Computed values

| Formula | Space group | System | expt. | Theory | Calculated direct gap E<sub>g</sub>,dir [eV] |
|---|---|---|---|---|---|
| TiSn<sub>2</sub>S<sub>6</sub> | No. 164 | - | - | DFT-PBE | 0.560 |
| ordered Mg<sub>0.25</sub>Zn<sub>0.75</sub>O | No. 38 | -3.6% biaxial strain in the (010) plane | Mg0.25Zn0.75O (alloy, wurtzite, P63mc): band gap = 3.8 eV (film, 300 K, optical absorption) | PBE0@PBE | 3.856 |
| AlBN<sub>2</sub> | No. 164 | - | - | DFT (LDA) | 2.099 |
| Pb<sub>2</sub>ZrTiO<sub>6</sub> | No. 38 | - | - | RPBE | 2.379 |
| Ca<sub>5</sub>ZnO<sub>6</sub> | No. 164 | - | - | GW (G0W0 from PBE) | 5.348 |
| fluorite-type PbF<sub>2</sub> | - | +3% biaxial strain in the (111) plane, other dimensions held | unstrained PbF2 (Fm-3m): band gap = 5.84 eV (298 K, reflectance) | DFT-PBEsol | 4.458 |
| GaSe | - | two-dimensional crystal | - | WC | 1.852 |
| HfGe<sub>3</sub>Si<sub>2</sub>N<sub>8</sub> | No. 6 | - | - | HSE06@PBE | 3.788 |